{"compound": "zinc-blende SiGe", "space_group": "F4̄3m, No. 216", "method": "r2SCAN", "remark": "doubtful: the k-points may have missed a band edge, or a crossing of bands", "conduction-band effective mass [m0]": 0.27}
{"compound": "CdSnO₂", "space_group": "P4/nmm, No. 129", "system": "on the lattice of MgSnO2", "method": "PBE+D3(BJ)", "calculated electronic band gap [eV]": 0.6}
{"compound": "Be₂RuPt", "space_group": "P4/mmm, No. 123", "system": "at 2 GPa", "method": "PBEsol", "N(E) within ~0.2 eV of EF [states/eV per atom]": 0.586, "average band velocity magnitude at EF [10⁵ m/s]": 5.001}
{"compound": "gamma-gallium selenide", "method": "PET-MAD-S 1.6+D3(BJ) (machine-learned potential)", "volume per atom [Å^3/atom]": 24, "experiment": "GaSe (P63/mmc): volume 24.24 Å³/atom (diffraction)"}
{"compound": "In₃GaTe₂Se₂", "system": "sheet", "method": "PBEsol", "calculated electronic band gap [eV]": 1.3}
{"compound": "Sc2Zr2O7", "space_group": "Fd-3m", "method": "SevenNet-0 (machine-learned potential)", "isotropic shear modulus μ (Hill approximation) [GPa]": 68.72, "isotropic Young's modulus in the Voigt–Reuss–Hill (VRH) scheme [GPa]": 182.3, "C11 [GPa]": 314.3, "C12 [GPa]": 104.9, "C44 [GPa]": 51.51}
{"compound": "LiAg3Ir2O6", "space_group": "C2/m", "system": "-3% uniaxial strain along [010]", "method": "PBE", "a [Å]": 5.409, "lattice parameter b [Å]": 8.975, "c-axis lattice parameter [Å]": 6.643, "theoretical density [g cm⁻³]": 8.693, "average nearest-neighbour interatomic distance [Å]": 2.055, "minimum first-shell distance around Ag [Å]": 2.122, "experiment": "LiAg3Ir2O6 (C2/m): a = 5.275, b = 9.137, c = 6.483 Å (powder XRD, on the paper's own axes)"}
{"compound": "lithium indium oxide", "space_group": "P4/nmm, No. 129", "system": "-0.75% biaxial strain in the (001) plane", "method": "PBE+D3(BJ)", "strain energy [meV atom⁻¹]": 0.821, "⟨σ∥⟩ (tension positive) [GPa]": -1.321}
{"compound": "SnSi₂CGe₂", "space_group": "Imm2, No. 44", "system": "+2.4% biaxial strain in the (010) plane", "method": "PW91", "calculated electronic band gap [eV]": 0.0}
{"compound": "LaScO3", "space_group": "P3m1", "method": "PBE", "calculated lowest direct band-gap energy E_dir [eV]": 3.832, "experiment": "LaScO3 (Pnma): band gap 6.0 eV (onset of optical conductivity)"}
{"compound": "W₃Ru₂Al₃", "space_group": "Pmm2, No. 25", "system": "on the lattice of Ti3Ru2Al3", "method": "PBEsol", "N(E) within ~0.2 eV of EF [states/eV per atom]": 0.481}
{"compound": "aluminum nitride", "system": "+0.8% uniaxial strain along [0001]", "method": "LDA", "conduction-band effective mass [m0]": 0.31}
{"compound": "MgAg₂V₂F₁₄", "space_group": "C2/m, No. 12", "method": "r2SCAN", "largest local magnetic moment (spin contribution) [μB]": 0.940}
{"compound": "VWSi4", "space_group": "C2/m", "system": "+3% uniaxial strain along [010]", "method": "r2SCAN", "a [Å]": 8.359, "lattice parameter b [Å]": 3.271, "c-axis lattice parameter [Å]": 6.235, "theoretical density [g cm⁻³]": 7.287, "average nearest-neighbour interatomic distance [Å]": 2.567, "minimum first-shell distance around W [Å]": 2.610}
{"compound": "Ba₂ZnBiSb", "space_group": "Ima2, No. 46", "system": "+2.4% biaxial strain in the (100) plane", "method": "PBE", "volume per atom [Å^3/atom]": 39}
{"compound": "TlSbPBr", "space_group": "R3m", "method": "WC", "N(E) within ~0.2 eV of EF [states/eV per atom]": 0.131}
{"compound": "AlAg", "space_group": "P4/nmm", "method": "PET-OMat-S (machine-learned potential)", "heat of formation [eV/atom]": -0.1}
{"compound": "GeSi₂N₄", "space_group": "Pm, No. 6", "method": "HSE06@PBE", "calculated electronic band gap [eV]": 4.9}
{"compound": "Li₂Fe₂PAs", "space_group": "P4mm, No. 99", "system": "spins ferromagnetic", "method": "LAK", "N(E) within ~0.4 eV of EF [states/eV per atom]": 0.531, "spin polarisation near the Fermi level [%]": -6.86, "largest local magnetic moment (spin contribution) [μB]": 2.374}
{"compound": "Hf₃Mn₂Cu₉P₇", "space_group": "Amm2, No. 38", "method": "PBE", "a [Å]": 3.672, "lattice parameter b [Å]": 25.09, "c-axis lattice parameter [Å]": 6.344}
{"compound": "carbon", "system": "sheet, +3% uniaxial strain along a shortest lattice vector, other dimensions held", "method": "LDA", "strain energy [meV atom⁻¹]": 25.00, "uniaxial stress (tension positive) [N/m]": 10.06}
{"compound": "BaLaAg₁₀", "space_group": "Pmmm, No. 47", "method": "PBE", "volume per atom [Å^3/atom]": 23}
{"compound": "bronze-phase titanium dioxide", "system": "+3.6% uniaxial strain along [010], other dimensions held", "method": "LDA", "hole eff. mass (directional harmonic avg.) [m0]": 3.495, "strain energy [meV atom⁻¹]": 15.48, "uniaxial stress σ (positive in tension) [GPa]": 11.46, "experiment": "unstrained TiO2 (anatase, I41/amd): hole mass 0.8 m_e"}
{"compound": "In₄Ga₄SSe₇", "space_group": "P3m1, No. 156", "system": "at 2 GPa", "method": "LDA", "volume per atom [Å^3/atom]": 24}
{"compound": "HfTi₂TaO₈", "space_group": "Pm, No. 6", "method": "r2SCAN", "N(E) within ~0.4 eV of EF [states/eV per atom]": 0.260, "spin polarisation near the Fermi level [%]": 73.05, "largest local magnetic moment (spin contribution) [μB]": 0.362}
{"compound": "GaBP₂", "space_group": "P3m1, No. 156", "system": "-1.6% biaxial strain in the (0001) plane", "method": "GLLB-SC", "hole eff. mass (directional harmonic avg.) [m0]": 0.334}
{"compound": "Na₂LiSc₃S₆", "space_group": "P2/m, No. 10", "method": "PBE", "a [Å]": 6.399, "lattice parameter b [Å]": 3.806, "c-axis lattice parameter [Å]": 9.192, "theoretical density [g cm⁻³]": 2.823, "average nearest-neighbour interatomic distance [Å]": 2.556, "β (conventional cell) [°]": 92.51}
{"compound": "Ti₅MoIr₆", "space_group": "Pm, No. 6", "system": "-0.75% biaxial strain in the (010) plane", "method": "PBEsol", "N(E) within ~0.4 eV of EF [states/eV per atom]": 0.732, "strain energy [meV atom⁻¹]": 2.048, "⟨σ∥⟩ (tension positive) [GPa]": -3.047}
{"compound": "cubic potassium hexachlorostannate", "system": "+2.25% biaxial strain in the (001) plane, other dimensions held", "method": "LDA", "calculated electronic band gap [eV]": 2.2}
{"compound": "RuCoCuAl", "space_group": "F4̄3m, No. 216", "method": "MACE-MPA-0 (machine-learned potential)", "heat of formation [eV/atom]": -0.1}
{"compound": "Al₄NP₂As", "space_group": "R3m, No. 160", "method": "r2SCAN", "hole eff. mass (directional harmonic avg.) [m0]": 0.326}
{"compound": "InGaS₂Te", "space_group": "Imm2, No. 44", "method": "PBEsol", "heat of formation [eV/atom]": -0.5}